CoPtSi2 (cobalt platinum silicide) [P2_1] was studied in MACE-MPA-0 (machine-learned potential), where its lowest optical phonon frequency at Γ (imaginary shown as negative) equals 80.14 cm⁻¹.

Within LDA, bcc bismuth is found to have a volume of 29.4 Å³ per atom. In the lab, Bi (R-3m) shows a volume of 34.99 Å³/atom (4 K, diffraction).

intermetallic AlTaW2Mo4 [R-3m] was studied in PBEsol, where its average DOS within approximately ±0.2 eV of the Fermi level equals 0.710 states/eV per atom.

Within SevenNet-l3i5 (machine-learned potential), AgInSTe [R3m] is found to have a volume of 24.0 Å³ per atom.

Ga4Te3Se [P3m1] (+3% uniaxial strain along [0001], other dimensions held) was studied in r2SCAN, where its hole conductivity effective mass (directional harmonic mean) equals 0.340 m₀.

NbBSi2 [R3m] (-1.5% biaxial strain in the (0001) plane) was studied in PBEsol, where its lattice strain perpendicular to the (0001) planes equals 1.025 %.

LiOsCa2O6 [Fm-3m] (at 3 GPa) was studied in PBEsol, where its theoretical bandgap energy equals 0.00 eV.

Within PBEsol, CdCu3S4 (cadmium copper sulfide) [P4mm] (on the lattice of CdSn3S4) is found to have an average DOS within approximately ±0.2 eV of the Fermi level of 0.596 states/eV per atom.

Zr3MoN4 [P-6m2] was studied in LAK, where its average DOS within approximately ±0.2 eV of the Fermi level equals 0.485 states/eV per atom.

Within PBEsol, EuSrVO4 (europium strontium vanadium oxide) [I4mm] is found to have a magnetic moment per atom of 1.11 μB per atom.

Within r2SCAN, Cd2MnOF4 [Cmcm] is found to have a highest spin magnetic moment among all atomic sites of 4.610 Bohr magnetons.

Within PBEsol+D3(BJ), SnZnO2 (tin zinc oxide) [P4/nmm] is found to have a hole conductivity effective mass (directional harmonic mean) of 0.643 m₀.

CdGeSe2 [I4/mcm] was studied in LDA (remark: doubtful: it includes the strain energy of another functional's geometry), where its E_f equals -0.03 eV/atom.

fluorite-type AuGa2 was studied in LDA, where its second-order elastic constant C44 equals 24.08 GPa, its VRH Poisson's ratio equals 0.416, its polycrystalline P-wave velocity equals 3.430 km/s, its polycrystalline shear wave velocity equals 1.300 km/s and its Debye temperature from elastic constants equals 166.2 K. Measurements on it find a Debye temperature of 196 K (fluorite).

Within HSE03, AlGa5As6 (aluminum gallium arsenide) [Cm] is found to have a theoretical bandgap energy of 1.03 eV.

Within AM05, silicon-II is found to have a polycrystalline P-wave velocity of 7.724 km/s, a polycrystalline shear wave velocity of 4.102 km/s and a Debye temperature from elastic constants of 553.9 K. As measured, Si (Fd-3m) has a longitudinal speed of sound of 8.43 km/s (approximate, anisotropic), a transverse speed of sound of 5.35 km/s (298 K, isotropic average from elastic moduli) and a Debye temperature of 640 K.